{"compound": "SrCa2SnO", "space_group": "P4/mmm", "method": "DFT (PBEsol)", "remark": "without LO-TO splitting", "ω_max(Γ) [1/cm]": 316}
{"compound": "monoclinic Hg2SSe", "space_group": "C2/m", "method": "DFT (PBEsol)", "remark": "without LO-TO splitting", "ω_max(Γ) [1/cm]": 265}
{"compound": "tetragonal zinc tungstate", "space_group": "I41/a", "observed": "ZnWO4 (wolframite, monoclinic, P2/c): highest zone-centre phonon = 908 cm⁻¹ (powder, 300 K, Raman scattering)", "method": "r2SCAN+rVV10", "remark": "without LO-TO splitting", "ω_max(Γ) [1/cm]": 897}
{"compound": "tetragonal Al3NbRh2", "space_group": "P4/mmm", "system": "(001) in-plane biaxial strain of -1%", "method": "DFT (r2SCAN)", "remark": "without LO-TO splitting", "ω_max(Γ) [1/cm]": 403}
{"compound": "orthorhombic MgP2", "space_group": "Pna21", "method": "DFT (PBEsol)", "remark": "without LO-TO splitting", "ω_max(Γ) [1/cm]": 463}
{"compound": "rhombohedral GaH6Y", "space_group": "R-3m", "system": "+2% biaxial strain parallel to (0001), zero out-of-plane strain", "method": "HISS", "remark": "without LO-TO splitting", "ω_max(Γ) [1/cm]": 1714}
{"compound": "tetragonal AsGaS4", "space_group": "I-4", "method": "PET-MAD-S 1.6+D3(BJ) (machine-learned potential)", "remark": "without LO-TO splitting", "ω_max(Γ) [1/cm]": 409}
{"compound": "tetragonal Al3In2P5", "space_group": "I-4m2", "method": "vdW-DF3-opt2", "remark": "without LO-TO splitting", "ω_max(Γ) [1/cm]": 439}
{"compound": "cubic Ba6HfO8", "space_group": "Fm-3m", "method": "hybrid DFT (HSE06)", "remark": "without LO-TO splitting", "ω_max(Γ) [1/cm]": 561}
{"compound": "Zn4SSeTe2", "space_group": "Pmm2", "method": "PET-MAD-S 1.6 (machine-learned potential)", "remark": "without LO-TO splitting", "ω_max(Γ) [1/cm]": 205}
{"compound": "Mo6PtRh", "space_group": "Pm-3", "method": "PET-OMAD-S (machine-learned potential)", "remark": "without LO-TO splitting", "ω_max(Γ) [1/cm]": 249}
{"compound": "orthorhombic Hg2Pb2SSeTe2", "space_group": "Cmm2", "method": "PET-OMAD-S (machine-learned potential)", "remark": "without LO-TO splitting", "ω_max(Γ) [1/cm]": 220}
{"compound": "orthorhombic Rh5W3", "space_group": "Amm2", "method": "DFT (PBEsol)", "remark": "without LO-TO splitting", "ω_max(Γ) [1/cm]": 249}
{"compound": "BeZn3Te4", "space_group": "P3m1", "method": "SevenNet-0 (machine-learned potential)", "remark": "without LO-TO splitting", "ω_max(Γ) [1/cm]": 428}
{"compound": "orthorhombic cobalt monoboride", "space_group": "Pnma", "system": "(001) in-plane biaxial strain of -0.8%", "method": "DFT (PBEsol)", "remark": "without LO-TO splitting", "ω_max(Γ) [1/cm]": 741}
{"compound": "Ti3GaC", "space_group": "Cmcm", "system": "-2.4% uniaxial strain along [001], other dimensions held", "method": "DFT (PBEsol)", "remark": "without LO-TO splitting", "ω_max(Γ) [1/cm]": 669}
{"compound": "Ta2TiMo3", "space_group": "P4/mmm", "method": "DFT (PBEsol)", "remark": "without LO-TO splitting", "ω_max(Γ) [1/cm]": 273}
{"compound": "rhombohedral B2CaO6Si", "space_group": "R-3", "method": "PET-MAD-S 1.6 (machine-learned potential)", "remark": "without LO-TO splitting", "ω_max(Γ) [1/cm]": 1243}
{"compound": "hexagonal AlC2InZr4", "space_group": "P-6m2", "method": "PET-MAD-S 1.6 (machine-learned potential)", "remark": "without LO-TO splitting", "ω_max(Γ) [1/cm]": 557}
{"compound": "orthorhombic Cs2Na2Te4Ti", "space_group": "C222", "method": "hybrid DFT (HSE06)", "remark": "without LO-TO splitting", "ω_max(Γ) [1/cm]": 289}
{"compound": "rhombohedral Al2AsIn3Sb4", "space_group": "R3m", "method": "DFT-LDA", "remark": "without LO-TO splitting", "ω_max(Γ) [1/cm]": 352}
{"compound": "A15 Cr3Pt", "system": "at a pressure of 6 GPa", "method": "DFT (r2SCAN)", "remark": "without LO-TO splitting", "ω_max(Γ) [1/cm]": 267}
{"compound": "MnBeZn2O4", "space_group": "I-42m", "method": "PBE0", "remark": "without LO-TO splitting", "ω_max(Γ) [1/cm]": 658}
{"compound": "orthorhombic S3SbTl", "space_group": "Cmc21", "method": "rVV10", "remark": "without LO-TO splitting", "ω_max(Γ) [1/cm]": 271}
{"compound": "tetragonal LiZr5", "space_group": "P4/mmm", "method": "DFT (PBEsol)", "remark": "without LO-TO splitting", "ω_max(Γ) [1/cm]": 365}
{"compound": "bct silicon", "space_group": "I4/mmm", "system": "at a pressure of 6 GPa", "observed": "Si (diamond, Fd-3m) at ambient pressure: highest zone-centre phonon = 520.2 cm⁻¹ (single crystal, 298 K, Raman scattering)", "method": "DFT (PBEsol)", "remark": "without LO-TO splitting", "ω_max(Γ) [1/cm]": 574}
{"compound": "orthorhombic P5Ta3", "space_group": "Cmcm", "system": "(010) in-plane biaxial strain of +1.5%", "method": "PET-MAD-S 1.6 (machine-learned potential)", "remark": "without LO-TO splitting", "ω_max(Γ) [1/cm]": 452}
{"compound": "BiCuO4", "space_group": "Cmmm", "system": "+0.5% biaxial strain in the (001) plane", "method": "hybrid DFT (HSE06)", "remark": "without LO-TO splitting", "ω_max(Γ) [1/cm]": 705}
{"compound": "Cs4SSe", "space_group": "R-3m", "method": "PET-OMAD-S+D3(BJ) (machine-learned potential)", "remark": "without LO-TO splitting", "ω_max(Γ) [1/cm]": 157}
{"compound": "rhombohedral strontium zinc oxide", "space_group": "R-3m", "system": "(10-10) in-plane biaxial strain of +2%", "method": "r2SCAN+D4", "remark": "without LO-TO splitting", "ω_max(Γ) [1/cm]": 749}
{"compound": "Ba3Ca2As4", "space_group": "C2/m", "method": "DFT (PBEsol)", "remark": "without LO-TO splitting", "ω_max(Γ) [1/cm]": 251}
{"compound": "alpha-quartz SiO2", "space_group": "P3221", "observed": "highest zone-centre phonon = 1157 cm⁻¹ (1.5 K, infrared reflectivity fit)", "method": "DFT-LDA", "remark": "without LO-TO splitting", "ω_max(Γ) [1/cm]": 1147}